Simulation summary

Bi₂Rh₄MgY in P4/mmm; DFT (r2SCAN); average volume per atom: 18 Å3/atom
Ga₂CaSb₂O₇ in R32; hybrid DFT (HSE06); calculated smallest direct gap: 4.49 eV
LuAlO3 in Pnma; DFT (r2SCAN); r2SCAN full-QHA average linear CTE at 300 K: 7.3 ppm/°C; percentage of the positive CTE contribution offset by negative-Grüneisen modes at 300 K (r2SCAN): 0.0 %
InNbF6 in R-3; r²SCAN+U; net magnetic moment μ: 0.0 μB/atom
HfCo₂Si in Pnma; r²SCAN+rVV10; average volume per atom: 13 Å3/atom
niobium(IV) oxide (NbO₂) in Immm; DFT (r2SCAN); calculated VBM–CBM gap: 1.3 eV [observed: NbO2 (I41/a): band gap 0.88 eV]
ZnMgCaN₂ in P3m1; BEEF-vdW; volumetric mass density: 3.99 g/cm^3
AgSbCl₆ in R3̄; DFT (PBE); average volume per atom: 28 Å3/atom
RhLu₃O₆ in P2₁/c; r²SCAN+rVV10; net magnetic moment μ: 0.0 μB/atom
AlSiO2(PO4) in I222; DFT (PBE); average volume per atom: 19 Å3/atom
Re₅CeB₄ in P2/m; DFT (r2SCAN); net magnetic moment μ: 0.0 μB/atom
NbOTe in Pmmn; r²SCAN+rVV10; formation energy per atom: -1.4 eV atom⁻¹
RuZr₂ in I4/mcm; DFT (r2SCAN); formation energy per atom: -0.4 eV atom⁻¹
EuGdO2Br in C2/m; DFT (PBE); net magnetic moment μ: 0.0 μB/atom
SrRaI₄ in P2₁; HSEsol; formation energy per atom: -1.9 eV atom⁻¹
lead dichloride (PbCl₂) in P6̄; r²SCAN+rVV10; average volume per atom: 26 Å3/atom [observed: PbCl2 (Pnma): volume 25.91 Å³/atom (diffraction)]
NiHf₄Si₄ in C2/m; DFT (r2SCAN); net magnetic moment μ: 0.0 μB/atom
Zn₄NaSb₃ in P4/mmm; DFT (PBE); formation energy per atom: -0.1 eV atom⁻¹
NiGdAs in P6₃/mmc; DFT (PBE); net magnetic moment μ: 2.4 μB/atom
Sn₂Pd₃NiGd₂ in Pn3̄m; DFT (r2SCAN); volumetric mass density: 10.14 g/cm^3; energy above the convex hull of competing phases: 86 meV per atom; energy of cohesion: 4.64 eV atom⁻¹; N(EF): 0.57 per eV per atom
Ti₅O₉ in P4/m; r²SCAN+U; volumetric mass density: 3.74 g/cm^3; energy above the convex hull of competing phases: 106 meV per atom [observed: Ti5O9 (triclinic, P-1): density 4.31 g/cm³ (X-ray density)]
TiMnLa₂O₆ in Fm3̄m; r²SCAN+U; average volume per atom: 13 Å3/atom
AlMoO₇I in P3; r²SCAN+D4; average volume per atom: 15 Å3/atom
PtNiMn in Pnma; DFT (PBE); formation energy per atom: -0.3 eV atom⁻¹